Pd5TlAs (space group P4/mmm) by r2SCAN+rVV10 -> incompressibility 154 GPa
Li63Al8N8 (space group P3m1) by r2SCAN, from the optical spectrum -> free-carrier plasma frequency ωp 4.98 eV
π-tin(II) sulfide (space group P213), no spin by r2SCANh -> computed Eg 2.13 eV; vs measured: SnS (cubic, P213): optical gap 1.75 eV (film)
β-GaSe (space group P63/mmc) by HSE06 -> computed direct gap Eg^dir 1.67 eV, computed Eg (with SOC) 1.65 eV; vs measured: smallest direct gap 1.97 eV (powder, diffuse reflectance), band gap 2.0 eV
CaFeF5 (space group C2/c) by r2SCAN+U -> minimum optical phonon frequency at q = 0 43 cm^-1
InAl2F7 (space group Pmc21) by r²SCAN -> average volume per atom 13.0 Å³ per atom
Mo3P2Te2 (space group R3m) by r2SCAN+D4 -> calculated density 7.59 g/cm3, ΔE vs. competing phases 53 meV atom⁻¹, density of states at the Fermi energy 0.38 per eV per atom
LiHfPtTl (space group F-43m) by r2SCAN+rVV10 -> average volume per atom 17.1 Å³ per atom
Ti6Nb2CN7 (space group R-3m) by r²SCAN -> net spin moment 0.00 μ_B/atom
AcGaN2 (space group P3121) by r2SCAN with the gap of HSE06, with independent particles -> maximum refractive index over all polarization directions at a wavelength of 532 nm 2.64
Mg3WO6 (space group Pc) by r2SCAN+U -> calculated density 5.74 g/cm3
(102)-oriented Y3Zn2Al2Ge4As surface (space group P2/m) by r²SCAN -> surface energy σ 0.88 J/m2